According to r2SCAN, the (11-20) surface of NbTiCN (space group R3m) (7.7 Å thin film) has a work function of 3.42 eV. At the PBEsol level, the (101) surface of SrCo2As2 (space group I4/mmm) (3.7 Å film) shows a work function of 4.44 eV. According to optB88-vdW, a (0001)-oriented film of Cu (~14 Å thick, outermost Cu replaced by Co) has a work function of 5.48 eV. At the PBE level, the (10-10) surface of Sn2AuPd (space group P-3m1) (7.3 Å thin film) shows a work function of 4.11 eV. According to LDA, the (001) surface of MoAlB MAB phase (space group Cmcm) (6.2 Å film) has a work function of 4.65 eV. At the r2SCAN level, the (100) surface of α-MoGe2 (9.5 Å thin film) shows a work function of 4.86 eV. At the PBEsol level, the (010) surface of RuTiO4 (space group Cmmm) (9.9 Å thin film) (remark: doubtful) shows a work function of 5.56 eV. At the PBE level, the (010) surface of PtIrSi2 (space group P2_1/m) (5.4 Å thin film) shows a work function of 4.82 eV. At the r2SCAN level, a (001) film of MnB (about 8 Å thick, with Co for the outermost Mn) (remark: doubtful) shows a work function of 4.84 eV. At the LDA level, the (111) surface of β-Co (12.0 Å thin film) shows a work function of 4.94 eV. As measured, Co (fcc, Fm-3m) has a work function of 5 eV. According to PBEsol, a (0001)-oriented film of Hf3Sc (~10 Å thick) has a work function of 4.24 eV. At the PBEsol level, the (100) surface of MnFeNi2 (space group I-4m2) (5.2 Å film) (remark: not the ground state) shows a work function of 4.72 eV. According to PBE, the (001) surface of FeAgAs (space group P4/nmm) (6.0 Å thin film) (remark: doubtful) has a work function of 3.55 eV. At the PBEsol level, a (001)-oriented film of Cu6Ni (roughly 8 Å in thickness, a {311} face of the cubic parent, outermost copper substituted with ruthenium) shows a work function of 4.91 eV. According to MS2, an ultrathin sheet of 3R-NbSe2 (3-layer slab) has a work function of 5.69 eV. When NbSe2 (P63/mmc) is measured, the work function is 5.9 eV. At the PBEsol level, the (100) surface of KCu3S2 (space group C2/m) (6.6 Å film) shows a work function of 3.36 eV.